[HSE06@PBE] RbLaSn2O6 in P4/mmm, -0.75% biaxial strain in the (100) plane: calculated band-gap energy = 3.11 eV
[DFT-r2SCAN] ordered Hf₀.₂₅Zr₀.₂₅Ti₀.₅O₂ in C222, ε_[010] = -1.5%, uniaxial (remark: doubtful): directional harmonic mean hole mass ⟨1/m_h*⟩⁻¹ = 2.399 m0
[GFN1-xTB (tight binding)] CTi₃O₈ in P3m1: lowest optical phonon frequency at Γ (imaginary shown as negative) = -137.2 1/cm
[DFT-PBEsol] SnHfPb₂O₆ in P4/mmm, cell parameters taken from Pb₂TiSnO₆: directional harmonic mean hole mass ⟨1/m_h*⟩⁻¹ = 0.453 m0
[EAM (force field)] NiCu7 in Fm-3m: V/N = 11.8 Å^3/atom
[DFT (LDA)] ZrSSe in P3m1: calculated smallest valence-to-conduction band gap at the same k-point = 1.102 eV
[PET-OMat-S (machine-learned potential)] PdAu₃Sb in P2/m: bulk modulus B_0 = 75 GPa
[DFT-PBE] Mg3ZnO4 in Cmmm: lattice constant a = 6.035 Å, cell length b = 8.539 Å, c-axis lattice parameter = 3.023 Å, mass per unit volume = 4.313 g/cm^3, avg. NN distance r_NN = 2.122 Å, shortest Zn–X distance (X in the first shell) = 2.161 Å
[DFT-r2SCAN] Sc2InN3 in P-3m1, on the lattice of Sc2GaN3: lowest optical phonon frequency at Γ (imaginary shown as negative) = 156.5 1/cm, mean clamped-ion dielectric constant = 8.152, directionally averaged long-wavelength refractive index = 2.855, extraordinary minus ordinary refractive index = -0.080
[PET-MAD-S 1.6 (machine-learned potential)] PdTi₂ZrSi₄ in Pm, ε_[010] = +1.5%, uniaxial: strain energy = 1.723 meV/atom, σ_uniaxial (tensile > 0) = 2.287 GPa
[MACE-MPA-0 (machine-learned potential)] iron monosilicide (FeSi) in P6₃/mmc, B4-type starting model: V/N = 14.9 Å^3/atom
[DFT-PBE] WNb₄C₂N₃ in P-6m2: mass per unit volume = 9.415 g/cm^3, avg. NN distance r_NN = 2.224 Å, lattice constant a = 2.970 Å, c-axis lattice parameter = 14.35 Å, mean bond length between the W site and its 6 nearest neighbours = 2.208 Å
[Stillinger-Weber (force field)] ZnHgCd₄S₆ in Cm, external pressure of 2 GPa: V/N = 23.3 Å^3/atom
[PET-OMAD-S (machine-learned potential)] AlGa₂As₃ in Imm2, biaxially strained by +0.75% in the (001) plane: strain energy = 0.774 meV/atom, mean in-plane stress σ_∥ (positive = tensile) = 0.720 GPa
[SCAN] ordered Ge₀.₁₂₅Si₀.₈₇₅ in P-4m2: calculated smallest valence-to-conduction band gap at the same k-point = 0.908 eV
[DFT-PBE] tungsten silicide (WSi₂) in Fm-3m: mass per unit volume = 7.801 g/cm^3, avg. NN distance r_NN = 2.550 Å, lattice constant a = 5.890 Å, shortest distance between tungsten and a neighbouring atom = 2.550 Å; vs experiment: WSi2 (tetragonal, I4/mmm): density 9.87 g/cm³ (theoretical density)
[DFT-r2SCAN] TaZrC₂ in P4/mmm: lowest optical phonon frequency at Γ (imaginary shown as negative) = 190.5 1/cm
[PET-OMat-S (machine-learned potential)] PdTaNb₂Si₄ in Pm: V/N = 15.6 Å^3/atom
[rev-vdW-DF2] NiBr₃ in R-3, cell parameters taken from CrBr₃: avg. NN distance r_NN = 2.454 Å, mean bond length between the Ni site and its 6 nearest neighbours = 2.456 Å
[PBE0] Mg3PCl3 in Pm-3m: calculated band-gap energy = 4.05 eV
[DFT (LDA)] ordered Mo₀.₅W₀.₅S₁.₅Se₀.₅ in Pm: calculated smallest valence-to-conduction band gap at the same k-point = 1.487 eV
[DFT (LDA)] iron hemiboride (Fe₂B) in I4/mcm, without spin polarization (remark: doubtful): D(E) averaged from about 0.4 eV below to about 0.4 eV above E_F = 1.581 states/eV per atom
[HSE06@PBE] zinc-blende ZnS in F-43m: calculated smallest valence-to-conduction band gap at the same k-point = 3.341 eV; vs experiment: band gap 3.54 eV (β, 300 K)
[DFT-PBE] C40 tantalum disilicide in P6₄22: C33 = 460.9 GPa, C44 = 135.9 GPa; vs experiment: C33 467.7 GPa (resonant ultrasound spectroscopy), C44 143.7 GPa (295 K, resonant ultrasound spectroscopy)